Simulation summary

We ran r²SCAN+rVV10 on Pb substituting for Sn (site 1 of 2) in MoPd12Sn3 (P4/mmm) (1 in 6) and found that its substitutional energy is 0.82 eV.

When the (100) surface of Ca3PdZn8 (C2/m) (4.4 Å film) is calculated with r²SCAN+D3(BJ)-ATM, the surface energy γ is 1.04 J/m^2.

When the (101) surface of TaRu3Si2 (P4/mmm) (11.1 Å film) is calculated with HSE06, the work function φ is 4.17 eV.

We ran PBEsol on HoCoGe2 (Cmcm) and found that its net spin moment is 0.92 μB per atom.

We ran r2SCAN on a neutral platinum vacancy in BaMg2PtSi (I4mm) (25-atom supercell) and found that its largest atomic shift in the host crystal is 0.283 angstrom.

We ran LDA on a neutral Bi vacancy in BaPd4Bi2 (P42/mnm) (28-atom cell) and found that its near-Fermi-level density of states (DOS, window half-width ≈ 0.4 eV) is 0.582 states/eV per atom.

We ran r2SCAN on HfZr4NbN6 (P3m1) and found that its near-Fermi-level density of states (DOS, window half-width ≈ 0.4 eV) is 0.332 states/eV per atom.

We ran r2SCAN on a neutral sodium vacancy (site 2 of 2) in Na4AgI5 (R-3m) (30 atoms per supercell, pure elements as reference) and found that its E_f is 3.54 eV.

We ran PBEsol on SrIrNiSb2 (P4/nmm) and found that its E_form is -0.52 eV per atom.

We ran r2SCAN on Bi4Al3GaO12 (P2) and found that its density ρ is 7.245 g/cm^3, its average nearest-neighbor distance ⟨dNN⟩ is 1.867 angstrom, its unit-cell parameter a is 5.079 angstrom, its cell length b is 9.916 angstrom, its c-axis length is 5.364 angstrom and its interaxial angle β in the conventional cell is 90.30 deg.

When a neutral lanthanum vacancy (6-fold site) in La3CuN3 (P4/mmm) (28 atoms per supercell, pure elements as reference) is calculated with r²SCAN+SOC, the E_f is 4.95 eV.

When Ir3CoSi2(110) surface (Pmc21) (thickness t = 6.9 Å) is calculated with HSEsol, the net spin moment is 0.33 μB per atom.

When Zr3Nb4N7 (Cm) is calculated with vdW-DF-cx, the near-Fermi-level density of states (DOS, window half-width ≈ 0.4 eV) is 0.301 states/eV per atom.

We ran PBEsol on VW2 (I4/mmm) and found that its near-Fermi-level density of states (DOS, window half-width ≈ 0.2 eV) is 0.442 states/eV per atom and its avg. Fermi velocity vF is 7.030 10⁵ m/s.

We ran LDA on LiC6(10-10) surface (P6/mmm) (thickness t = 7.5 Å) and found that its near-Fermi-level density of states (DOS, window half-width ≈ 0.2 eV) is 0.320 states/eV per atom.

We ran r²SCAN+SOC on Hf2TaNbN2 (P4mm) and found that its near-Fermi-level density of states (DOS, window half-width ≈ 0.4 eV) is 0.443 states/eV per atom and its mixing enthalpy with respect to P4/nmm HfNbN and P4/nmm HfTaN is 0.075 meV atom⁻¹.

When Al2AsN (Cm) is calculated with HSE06 (remark: doubtful: it includes the strain energy of another functional's geometry), the E_form is -0.83 eV per atom.

We ran r2SCAN on a silicon atom occupying a gallium lattice site (site 3 of 3) in YCu6Ga6 (C2/m) (1 of 12 replaced) and found that its near-Fermi-level density of states (DOS, window half-width ≈ 0.4 eV) is 0.239 states/eV per atom.

We ran HSE06 on CoPSe (Pbca) and found that its calculated band gap Eg is 1.49 eV.

When a neutral carbon vacancy (site 3 of 3) in Ta5Ti3C8 (C222) (32 atoms per supercell, pure elements as reference) is calculated with r2SCAN, the E_f is 0.92 eV.

We ran r2SCAN on LaPo (Fm-3m) and found that its unit-cell parameter a is 6.646 angstrom, its density ρ is 7.870 g/cm^3, its average nearest-neighbor distance ⟨dNN⟩ is 3.323 angstrom and its mean nearest-neighbour (NN) distance of polonium for a coordination number of 6 is 3.323 angstrom.

When an arsenic atom occupying a manganese lattice site in Mn3Pt (Pm-3m) (1 of 24 replaced) is calculated with PBEsol (remark: doubtful), the unit-cell parameter a is 3.663 angstrom, the average distance from the dopant site to its 12 nearest neighbors is 2.635 angstrom and the volumetric strain based on volume per atom is 6.001 %.

When a neutral gold vacancy in Ca4AuZn (P4/mmm) (24-atom supercell) is calculated with vdW-DF-C09, the near-Fermi-level density of states (DOS, window half-width ≈ 0.4 eV) is 0.812 states/eV per atom.

When a neutral antimony vacancy (next to 1 Al and 3 Ga) in Ga2AlSb3 (Cm) (36-atom supercell) is calculated with HSE06, the calculated HOMO-LUMO gap is 0.000 eV.

When Ru5PdGa6 (Immm) is calculated with HSE06, the calculated band gap Eg is 0.00 eV.

We ran BEEF-vdW on SrPdAuGa2 (Cmme) and found that its near-Fermi-level density of states (DOS, window half-width ≈ 0.4 eV) is 0.497 states/eV per atom.

We ran r²SCAN+SOC on a neutral indium antisite on the tin site (5-fold site) in La2Rh4InSn3 (P-4m2) (30-atom supercell) and found that its near-Fermi-level density of states (DOS, window half-width ≈ 0.4 eV) is 0.655 states/eV per atom.

We ran PBEsol on TiNi3Si4 (Pmc21) and found that its near-Fermi-level density of states (DOS, window half-width ≈ 0.4 eV) is 0.438 states/eV per atom.

We ran HSEsol on a nanosheet of gray As (4 layers thick) and found that its calculated band gap Eg is 0.00 eV. Measurements on bulk As (grey amorphous) find a band gap of 1.2 eV (300 K).

We ran vdW-DF2 on Hf substituting for Zn in chalcopyrite ZnSiAs2 (I-42d) (25% Hf) and found that its calculated maximum gap around the Fermi energy is 0.999 eV and its calculated HOMO-LUMO gap is 0.000 eV. In the lab, undoped ZnSiAs2 (I-42d) shows a band gap of 1.7 eV.

When Se substituting for Te (site 1 of 3) in Cd6STe5 (C222) (1 in 20) is calculated with LDA (remark: doubtful: it includes the strain energy of another functional's geometry), the substitutional energy is -0.45 eV.

We ran EAM (force field) on Fe2Co2Al7(010) surface (C2/m) (thickness t = 11.1 Å) and found that its surface energy γ is 1.36 J/m^2.